DFT results

Q: What does DFT-LDA give for intermetallic MoCr3 [Cmcm]?
A: The formation energy is 0.07 eV/atom.

Task: estimate the r²SCAN+U result for CaV4O9 (calcium vanadium oxide) [P4/n].
Answer: volume 12.3 Å³/atom
Experimentally, it has a volume of 12.42 Å³/atom (diffraction).

Q: What does DFT (r2SCAN) give for Zr5Si3B [P63/mcm]?
A: The volume is 17.5 Å³/atom.

Q: What does DFT (r2SCAN) give for Zr3PbO (zirconium lead oxide) [Cmcm]?
A: The formation energy is -1.25 eV/atom.

Task: estimate the r²SCAN-L result for NaAgCd2F6 [Pmc21] (element: Cd).
Answer: mean shielding of ¹¹³Cd 3969 ppm and spread of ¹¹³Cd's shielding between its sites 0 ppm

Q: What does r²SCAN+rVV10 give for LiLa3Se4 [Pm-3m]?
A: The net magnetic moment is 0.00 μB/atom.

Task: estimate the derived from AMSET without the carriers' screening of phonons (r²SCAN's bands fitted to HSE06's, with spin-orbit coupling), and from the phonons' Boltzmann equation (r²SCAN+rVV10) result for α-GeSe.
Answer: peak figure of merit with electrons at 600 K for the lattice scaled from 300 K 0.78

Q: What does hybrid DFT (HSE06) give for ordered Mg0.2Cd0.8O [P-6m2] (remark: metallic, and in good metals electrons carry most of the heat; the lattice part leaves out scattering by electrons, so may be too high)?
A: The lattice thermal conductivity in its best direction at 300 K by the Boltzmann equation in HSE06 is 6.95 W/(m K).

Q: What does hybrid DFT (HSE06) give for CuAlTe2 [I-42d]?
A: The lattice thermal conductivity in its best direction at 300 K by the Boltzmann equation in HSE06 is 8.49 W/(m K).

Task: estimate the r²SCAN+U result for 2H delafossite AgCoO2.
Answer: bulk modulus 188 GPa

Q: What does HSEsol give for ZnAl2GeN4 [I-42m] (remark: without LO-TO splitting)?
A: The highest zone-center phonon frequency is 773 cm-1.

Task: estimate the r²SCAN+rVV10 result for the (0001) surface of Ti2AsTe2 [R-3m].
Answer: work function 5.03 eV